Ba2YInTe5 in Cmc21, on the r2SCAN+rVV10 structure by evGW0 → calculated E$_g$ 1.90 eV [lab value: band gap 1.36 eV (powder, diffuse reflectance)]
BiTeI in P3m1, on the r2SCAN+rVV10 structure by PBEsol-1/2 → calculated E$_g$ 2.10 eV [lab value: band gap 0.38 eV (trigonal layered ambient-pressure phase)]
scheelite SrWO$_4$ in I4$_1$/a, structure relaxed at the r²SCAN level by G0W0 from HSE06 → calculated E$_g$ 7.40 eV
EuB$_6$ in Pm$\bar{3}$m by PBE+D3 → calculated E$_g$ 0.00 eV
AsSeI in P21/c by r²SCAN, corrected for spin-orbit coupling → calculated E$_g$ 1.72 eV
LaCuOS in P4/nmm, structure relaxed at the r²SCAN level by r²SCANh → calculated E$_g$ 2.70 eV [lab value: band gap 3.1 eV (ZrCuSiAs type)]
Ni$_3$(BO$_3$)$_2$ in Pnnm by r²SCAN+rVV10 → calculated E$_g$ 2.52 eV
Sr$_2$CuO$_2$Cl$_2$ in I4/mmm by r²SCAN0 → calculated E$_g$ 4.33 eV [lab value: optical gap 2.0 eV (roughly, at the peak of the charge-transfer exciton, at an unstated temperature, from the optical absorption spectrum)]
M'-YTaO4 in P2/c by r2SCAN → calculated E$_g$ 4.59 eV [lab value: optical gap 5.1 eV (at an unstated temperature, from absorption and luminescence, on a powder)]
Cd$_2$SnO$_4$ in Pbam, structure relaxed at the r²SCAN level by HSE06 → calculated E$_g$ 2.04 eV
Tl$_2$BiP$_2$S$_7$ in C2/c by PBE+D3 (remark: D3 may have made this false) → calculated E$_g$ 1.96 eV
chalcopyrite AgAlTe$_2$, structure relaxed with r2SCAN+rVV10 by an optimally tuned hybrid with spin-orbit coupling → calculated E$_g$ 2.34 eV [lab value: band gap 2.3 eV]
half-Heusler ZrNiSn, structure relaxed at the r²SCAN level by r²SCAN0 → calculated E$_g$ 1.26 eV [lab value: band gap 0.66 eV (half-Heusler, single crystal, ARPES)]
monoclinic CuF$_2$ by B3LYP → calculated E$_g$ 4.53 eV
rock-salt TmAs in Fm$\bar{3}$m by LDA (remark: 4f levels left out) → calculated E$_g$ 0.00 eV
chalcopyrite ZnGeP2 in I-42d by B3LYP → calculated E$_g$ 2.15 eV [lab value: band gap 2.2 eV]
beta-SrCN2 in R-3m, on the r2SCAN structure by QSGW with the vertex → calculated E$_g$ 6.03 eV
Bi$_2$CdS$_4$ in C2/m, structure relaxed with r2SCAN+rVV10 by G0W0 from r²SCAN, plus r²SCAN's shift by spin-orbit coupling → calculated E$_g$ 1.56 eV
Ba3Ho2P4S16 in Pbcn, on the r2SCAN structure by TASK (remark: 4f levels left out) → calculated E$_g$ 3.38 eV
RbPb$_2$Cl$_5$ in P2$_1$/c by HSE06 → calculated E$_g$ 4.63 eV [lab value: band gap 4.83 eV (monoclinic)]
melilite-type Sr$_2$CdGe$_2$OS$_6$, structure relaxed at the r²SCAN level by HSE06 → calculated E$_g$ 3.58 eV [lab value: band gap 2.95 eV (tetragonal)]
Ba$_3$Ta$_2$Se$_9$ in P2$_1$/c by r²SCAN0 → calculated E$_g$ 2.80 eV [lab value: band gap 1.6 eV (monoclinic Ba3TM2Se9 type, powder, 298 K, UV-vis diffuse reflectance)]
vacancy-ordered double perovskite Rb$_2$TeBr$_6$, structure relaxed with r2SCAN+rVV10 by CAM-B3LYP → calculated E$_g$ 4.79 eV [lab value: optical gap 2.07 eV (powder, UV-visible absorption edge)]
monoclinic Ga2S3 in Cc by HSEsol → calculated E$_g$ 2.95 eV [lab value: band gap 3.05 eV (monoclinic, single crystal, 300 K, thermoreflectance)]